compound  space group  system  observed  theory  result
CaAl4O7  C2/c, No. 15  -  volume = 12.32 Å³/atom (diffraction)  PBEsol  atomic volume 12.4 A^3/atom
Li2IrGa  F-43m, No. 216  -  -  PBE  magnetic moment per atom 0.00 μ_B/atom
SiO2 with the LAU topology at 385 K and 4 bar  -  20% Xe/Kr feed, P_des = 0.02 bar  -  VASP (rev-vdW-DF2)  deliverable capacity 0.914 mmol/g; percentage released 87.5 %
(0 1 0)-oriented CrB-type SrGe surface  -  -  -  PBE  γ_surf 0.37 J/m2
CsCe2N3  P-3m1, No. 164  -  -  HSE06  calculated band gap 2.16 eV
Ba6Ta2O11  Cm  interstitial O  -  r2SCAN  binding energy (BE) of one additional O atom 0.18 eV; volume change on inserting one O atom 19.2 Å^3; total magnetic moment of the cell with one extra O atom relative to the pristine cell 0.00 μB
Au3Pd layer on the (111) face of iridium held at 150 °C  -  -  -  RPBE  center of the d band -3.62 eV; lowest swap energy with the first subsurface layer 0.95 eV
LaAlGe  I4_1md, No. 109  -  -  PBE  magnetic moment per atom 0.00 μ_B/atom